Task: estimate the DFT (PBEsol) result for GaB<sub>2</sub>N<sub>2</sub>P (I-4m2, #119).
Answer: reciprocal of the direction-averaged inverse hole effective mass 0.331 mₑ, Hill shear modulus 163.9 GPa, VRH-averaged elastic modulus E 391.5 GPa, elastic modulus C<sub>11</sub> 447.1 GPa and elastic modulus C<sub>12</sub> 38.48 GPa

Task: estimate the DFT-LDA result for SnKP (P6<sub>3</sub>/mmc, #194) (keeping the KZnP lattice).
Answer: electronic density of states near the Fermi level (within about 0.2 eV) 0.561 states/eV per atom

Experimentally, unstrained NiB (Cmcm) has a resistivity of 50 μΩ cm (295 K).
Q: What does DFT (PBEsol) give for NiB (Cmcm) (+3% biaxial strain in the (001) plane, other dimensions held)?
A: The ρ(300 K) is 12.8 μΩ-cm.

Q: What does DFT (PBEsol) give for TiWC (Cmmm, #65) (keeping the HfTiC lattice)?
A: The average nearest-neighbor distance ⟨d<sub>NN</sub>⟩ is 2.148 angstrom and the ⟨d⟩ from the W site to its 3 NNs is 2.254 angstrom.

When unstrained BN (zincblende, F-43m) is measured, the band gap is 6.4 eV (300 K, indirect).
Q: What does HSE06 hybrid DFT give for BN (F-43m, #216) (-3% axial strain along [110] at fixed cross-section)?
A: The calculated electronic band gap is 5.58 eV.

Experimentally, Mg0.5Zn0.5O (alloy, P63mc) has a band gap of 4.5 eV (film).
Q: What does GW (G0W0@PBEsol) give for ordered Mg<sub>0.5</sub>Zn<sub>0.5</sub>O (P-4m2, #115)?
A: The calculated E<sub>g</sub>^dir is 3.785 eV.

Q: What does DFT (PBEsol) give for AlIrAgTi (F-43m, #216)?
A: The crystallographic density D<sub>x</sub> is 10.39 g/cc, the average nearest-neighbor distance ⟨d<sub>NN</sub>⟩ is 2.690 angstrom, the cell parameter a is 6.212 angstrom and the ⟨d⟩ from the Ag site to its 8 NNs is 2.690 angstrom.

Task: estimate the r2SCAN meta-GGA result for rock-salt BaS (Fm-3m) (-1% biaxial strain in the (001) plane).
Answer: reciprocal of the direction-averaged inverse hole effective mass 0.617 mₑ, total energy per atom referenced to zero strain 2.565 meV per atom and average in-plane stress (tensile positive) -1.168 GPa

Task: estimate the PET-OMat-S (machine-learned potential) result for ScGaAl2N4 (R3m).
Answer: Hill shear modulus 138.0 GPa, VRH-averaged elastic modulus E 343.0 GPa, elastic modulus C<sub>11</sub> 457.9 GPa, elastic modulus C<sub>12</sub> 130.9 GPa, elastic modulus C<sub>13</sub> 79.11 GPa and elastic modulus C<sub>33</sub> 505.5 GPa

Q: What does DFT (PBEsol) give for Al3P2Sb (I-4m2) (+1.6% biaxial strain in the (001) plane)?
A: The softest optical mode frequency at q = 0 (negative if unstable) is 79.89 cm-1.

Experimentally, unstrained SiC (3C (zinc blende), F-43m) has a highest zone-centre phonon of 797.5 cm⁻¹ (292 K, FTIR reflectance).
Q: What does DFT (PBEsol) give for beta-SiC (+1% (001) biaxial strain) (remark: without LO-TO splitting)?
A: The highest-frequency Γ mode without LO–TO splitting is 777 cm-1.

Measurements on BAs (F-43m) at ambient pressure find a volume of 13.63 Å³/atom (diffraction).
Q: What does PET-OMat-S (machine-learned potential) give for cubic BAs (F-43m, #216) (pressurized to 5 GPa)?
A: The volume is 13.5 Å³/atom.

Q: What does PET-OMAD-S (machine-learned potential) give for LiGaSe2 (I-42d)?
A: The elastic modulus C<sub>44</sub> is 25.13 GPa, the Voigt-Reuss-Hill Poisson ratio ν<sub>VRH</sub> is 0.308, the polycrystalline longitudinal elastic wave velocity v<sub>l</sub> is 3.742 km/s, the isotropic aggregate V<sub>S</sub> is 1.970 km/s and the elastic Debye temperature θ<sub>D</sub> is 230.6 K.

In the lab, ZnTe (F-43m) shows a volume of 28.22 Å³/atom (diffraction).
Q: What does CHGNet 0.3.0 (machine-learned potential) give for zinc-blende ZnTe?
A: The volume is 29.7 Å³/atom.

Task: estimate the HSEsol result for ordered Ga<sub>0.5</sub>Sc<sub>0.5</sub>N (P3m1, #156) (keeping the GaAlN<sub>2</sub> lattice).
Answer: calculated electronic band gap 4.49 eV

Q: What does PET-OMat-S (machine-learned potential) give for ordered Sc<sub>0.5</sub>In<sub>0.5</sub>N (R-3m, #166)?
A: The volume is 12.3 Å³/atom.

Q: What does DFT (PBEsol) give for MgCN<sub>2</sub> (R-3m, #166) (remark: without LO-TO splitting)?
A: The highest-frequency Γ mode without LO–TO splitting is 2145 cm-1.

Task: estimate the DFT (PBEsol) result for Co<sub>2</sub>LiGe (Fm-3m, #225).
Answer: electronic density of states near the Fermi level (within about 0.2 eV) 0.586 states/eV per atom and average v<sub>F</sub> 3.774 10⁵ m/s

Q: What does r2SCAN meta-GGA give for ordered Cd<sub>0.5</sub>Zn<sub>0.5</sub>S (P-4m2, #115)?
A: The electron band mass is 0.17 mₑ.

Task: estimate the GW (G0W0@PBEsol) result for FeAs2 (Pnnm) (+3% uniaxial strain along [100], other dimensions held).
Answer: calculated E<sub>g</sub>^dir 0.560 eV

Experimentally, CdS (P63mc) has a size of the birefringence of 0.017 (single crystal, at 1400 nm).
Q: What does DFT (PBEsol) give for zinc-blende CdS?
A: The birefringence (n<sub>e</sub> − n<sub>o</sub>) is 0.000.

Task: estimate the DFT (PBEsol) result for MoTiN (I4<sub>1</sub>md, #109).
Answer: basal-plane resistivity due to electron-phonon scattering at 300 K 79.76 μΩ-cm, phonon contribution to the c-axis resistivity at 300 K 170.3 μΩ-cm, λ<sub>e</sub>-ph 0.968, electron mean free path at 300 K 1.563 nm and softest optical mode frequency at q = 0 (negative if unstable) 114.0 cm-1

Q: What does DFT (PBEsol) give for In3As2Sb (I-4m2)?
A: The Hill shear modulus is 23.70 GPa, the VRH-averaged elastic modulus E is 61.53 GPa, the elastic modulus C<sub>11</sub> is 87.94 GPa, the elastic modulus C<sub>12</sub> is 24.90 GPa, the elastic modulus C<sub>13</sub> is 40.19 GPa and the elastic modulus C<sub>33</sub> is 70.94 GPa.

In the lab, GeTe (R3m) shows a highest zone-centre phonon of 127 cm⁻¹ (rhombohedral ferroelectric, Raman scattering).
Q: What does PET-OMAD-S (machine-learned potential) give for alpha-GeTe (R3m, #160) (remark: without LO-TO splitting)?
A: The highest-frequency Γ mode without LO–TO splitting is 109 cm-1.